Calculated properties

Q: What does PET-OMAD-S (machine-learned potential) give for ordered AgAl$_{0.5}$In$_{0.5}$Te$_{2}$ (space group I$\bar{4}$)?
A: The V/N is 32 Å³/atom.

Task: estimate the DFT-PBE result for Ti2Ag (space group I4/mmm).
Answer: V/N 17 Å³/atom

Task: estimate the PET-OMat-S (machine-learned potential) result for GaAl3N4 (space group I-42m).
Answer: V/N 11 Å³/atom

Task: estimate the DFT-PBEsol result for RuW2MoC4 (space group Pmm2).
Answer: V/N 10 Å³/atom

Task: estimate the DFT-PBEsol result for tungsten tantalum nitride (WTaN$_{2}$) (space group P3m1).
Answer: V/N 12 Å³/atom

Experiment gives Si (Fd-3m) a volume of 20.02 Å³/atom (diffraction).
Q: What does DFT-PBEsol give for β-tin Si?
A: The V/N is 15 Å³/atom.

Experimentally, unstrained GaAs (F-43m) has a volume of 22.59 Å³/atom (diffraction).
Q: What does WC give for zincblende GaAs (uniaxial strain ε = -1.5% along [110])?
A: The V/N is 23 Å³/atom.

Q: What does DFT-PBEsol give for LaInGe (space group P63/mmc)?
A: The V/N is 25 Å³/atom.

Measurements on Ag (Fm-3m) find a volume of 17.06 Å³/atom (diffraction).
Q: What does DFT-PBE give for face-centered cubic Ag?
A: The V/N is 18 Å³/atom.

Q: What does DFT-PBEsol give for CuAu-ordered Ga$_{0.5}$Al$_{0.5}$As?
A: The V/N is 23 Å³/atom.

Q: What does BLYP give for lead zinc sulfide (PbZnS$_{2}$) (space group P$\bar{4}$m2)?
A: The V/N is 29 Å³/atom.

Q: What does DFT (LDA) give for WRu$_{2}$Al intermetallic (space group Fm$\bar{3}$m)?
A: The V/N is 14 Å³/atom.

Measurements on CsHgBr3 (Pm-3m) find a volume of 38.42 Å³/atom (diffraction).
Q: What does DFT-PBEsol give for CsHgBr3 (space group Pm-3m)?
A: The V/N is 34 Å³/atom.

Q: What does DFT (LDA) give for YNiBC (space group P4/nmm)?
A: The V/N is 12 Å³/atom.

When ZrPtSi (Pnma) is measured, the volume is 16.17 Å³/atom (295 K, diffraction).
Q: What does DFT-PBEsol give for zirconium platinum silicide (ZrPtSi) (space group F$\bar{4}$3m) (remark: doubtful)?
A: The V/N is 19 Å³/atom.

Task: estimate the DFT-PBEsol result for B$_{2}$PSb (space group R3m) (uniaxial strain ε = +1.5% along [0001]).
Answer: V/N 15 Å³/atom

Task: estimate the rev-vdW-DF2 result for RbCaAs (space group P4/nmm).
Answer: V/N 35 Å³/atom

Q: What does DFT (LDA) give for NbSiC$_{2}$ (space group P$\bar{4}$m2)?
A: The V/N is 12 Å³/atom.

Q: What does PET-MAD-S 1.6 (machine-learned potential) give for ordered TaGe$_{0.5}$Si$_{1.5}$ (space group P4mm)?
A: The V/N is 15 Å³/atom.

Experimentally, Mg2Si (Fm-3m) has a volume of 21.34 Å³/atom (diffraction).
Task: estimate the SCAN result for antifluorite Mg$_{2}$Si.
Answer: V/N 21 Å³/atom

When unstrained CdS (F-43m) is measured, the volume is 24.81 Å³/atom (diffraction).
Task: estimate the PET-OMAD-S (machine-learned potential) result for zincblende CdS (space group F$\bar{4}$3m) (+1.5% equibiaxial strain in (001)).
Answer: V/N 25 Å³/atom

Task: estimate the DFT (r2SCAN) result for Ba$_{2}$NBr (space group R$\bar{3}$m).
Answer: V/N 29 Å³/atom

In the lab, NbC (Fm-3m) shows a volume of 11.16 Å³/atom (diffraction).
Q: What does DFT (LDA) give for rock-salt NbC (space group Fm-3m)?
A: The V/N is 11 Å³/atom.

Q: What does DFT-PBEsol give for LiMgN (space group F-43m)?
A: The V/N is 10 Å³/atom.

Q: What does DFT-PBEsol give for γ-TiAl (space group P4/mmm) (at 15 GPa)?
A: The V/N is 14 Å³/atom.

Experiment gives unstrained GaP (F-43m) a volume of 20.24 Å³/atom (diffraction).
Q: What does DFT-PBEsol give for zinc-blende GaP (space group F-43m) (+0.8% biaxial strain in the (001) plane)?
A: The V/N is 20 Å³/atom.

Q: What does PET-OMat-S (machine-learned potential) give for AlBP$_{2}$ (space group P3m1) (uniaxial strain ε = +3% along [1$\bar{1}$00])?
A: The V/N is 16 Å³/atom.

Task: estimate the DFT (r2SCAN) result for titanium germanide (TiGe) (space group P6$_{3}$/mmc).
Answer: V/N 21 Å³/atom

When CaO (Fm-3m) is measured, the volume is 13.92 Å³/atom (300 K, diffraction).
Q: What does rigid-ion Morse (force field) give for rocksalt CaO (space group Fm$\bar{3}$m)?
A: The V/N is 14 Å³/atom.

Measurements on Sn (I41/amd) find a volume of 27.06 Å³/atom (298 K, diffraction).
Q: What does GFN1-xTB (tight binding) give for hexagonal diamond Sn (space group P6$_{3}$/mmc)?
A: The V/N is 35 Å³/atom.

Task: estimate the DFT (LDA) result for CsBiSe2 (space group R-3m).
Answer: V/N 32 Å³/atom

Q: What does DFT-PBEsol give for ordered BaTe$_{0.25}$Se$_{0.75}$ (space group Pm$\bar{3}$m)?
A: The V/N is 37 Å³/atom.